ScIrH3 (Cmcm) was studied in DFT (r2SCAN), where its ρ equals 9.01 g cm⁻³, its energy relative to competing phases equals -150 meV atom⁻¹, its atomisation energy per atom equals 4.28 eV atom⁻¹ and its total density of states (TDOS) at EF equals 0.10 per eV per atom.
BaTaS₃ (P6₃/mmc) was studied in r2SCAN+rVV10, where its V/N equals 23.2 A^3/atom. In the lab, it shows a volume of 23.31 Å³/atom (diffraction).